Calculated properties

Q: What does PBEsol give for rhombohedral CoPd (R-3m) (at 3 GPa)?
A: The orbital moment of the most magnetic element is 0.099 μB.

In experiments on VPd3 (I4/mmm), the longitudinal speed of sound is 5.137 km/s (polycrystal, ultrasonic) and the transverse speed of sound is 2.66 km/s (by ultrasonic measurement, on a polycrystal).
Q: What does rVV10 give for VPd3 (P63/mmc)?
A: The orbital moment of the most magnetic element is 0.002 μB, the Poisson's ratio (Hill average) is 0.344, the longitudinal speed of sound in a polycrystal is 5.063 km/s, the transverse speed of sound in a polycrystal is 2.469 km/s and the elastic Debye temperature is 334.4 K.